{"compound": "CuMoFe2Pt4", "space_group": "P4/mmm", "system": "+1.5% biaxial strain in the (001) plane", "method": "DFT-PBEsol", "atomic volume [Å³ per atom]": 13.9}
{"compound": "rock-salt rubidium fluoride", "space_group": "Fm-3m", "experimental value": "volume = 22.43 Å³/atom (diffraction)", "method": "PET-OMat-S+D3(BJ) (machine-learned potential)", "atomic volume [Å³ per atom]": 22.8}
{"compound": "hexagonal Ta3MoCo3Al", "space_group": "P-6m2", "method": "EAM (force field)", "remark": "doubtful: it relaxed to a cell whose proportions differ from the given one's by over 8%; without LO-TO splitting", "highest phonon wavenumber at q = 0 (without LO–TO splitting) [cm-1]": 309}
{"compound": "triclinic PdO2F2", "space_group": "P-1", "method": "rev-vdW-DF2", "CBM effective mass [m₀]": 2.10}
{"compound": "tetragonal Ta2FeCu", "space_group": "P4/mmm", "system": "fixed Hf2FeCu cell", "method": "DFT-HSE06", "net magnetization [μB/atom]": 0.55}
{"compound": "Li2ThBi2", "space_group": "P-3m1", "system": "at 3 GPa", "method": "DFT-HSE06", "calculated energy band gap [eV]": 0.55}
{"compound": "orthorhombic AlB5N3P3", "space_group": "Amm2", "method": "DFT-HSE06", "remark": "doubtful: it includes the strain energy of another functional's geometry", "ΔE_f [eV/atom]": -0.18}
{"compound": "monoclinic FeCoPt4", "space_group": "P2_1/m", "method": "EAM (force field)", "minimum optical phonon frequency ω_min at the Γ point (imaginary modes negative) [cm-1]": 65.90}